According to HSE03, I6Rb3Y (space group R-3) has a calculated Eg (direct) of 4.408 eV, a G_VRH of 3.33 GPa, a modulus of elasticity (Hill average) of 8.89 GPa, an elastic stiffness coefficient c11 of 14.99 GPa, an elastic stiffness coefficient c12 of 8.06 GPa and an elastic stiffness coefficient c13 of 6.22 GPa. According to B1WC, Al4As3GaSb2 (space group R3m) has a calculated Eg (direct) of 1.297 eV. According to DFT (LDA), Ge2O6Sn (space group P-31m) has a lowest optical phonon frequency at Γ (imaginary shown as negative) of 154.8 cm^-1. At the DFT (r2SCAN) level, orthorhombic copper zinc silicon sulfide (under uniaxial strain of +2.25% in the [001] direction) shows a total (electronic + ionic) dielectric constant of 8.9. At the DFT-PBEsol level, Ba2Nb2O7 (space group C2/m) shows a heat of formation of -2.89 eV/atom. In the lab, unstrained BaSiO3 (P212121) shows a static permittivity of 11.1 (polycrystal, 92.4% dense, Hakki-Coleman resonator). According to r2SCAN+D4, 9R perovskite barium metasilicate (under uniaxial strain of -4.5% in the [1-100] direction) has a total (electronic + ionic) dielectric constant of 22.0. At the SevenNet-0 (machine-learned potential) level, NiLi (space group Pm-3m) (remark: without LO-TO splitting) shows a highest optical phonon frequency at Γ of 450 cm^-1. Measurements on RbICl2 (Pnma) find a formation enthalpy of -491.3 kJ/mol (powder, reaction calorimetry with aqueous silver nitrate). At the PET-OMat-S (machine-learned potential) level, rubidium dichloroiodide (space group R-3m) shows a heat of formation of -1.26 eV/atom.